Li2NiMn2O6 (Cmce): theory against experiment

Volume. Calculations give 9.85 Å³/atom with r2SCAN+U. In the lab it is 9.74 Å³/atom (diffraction).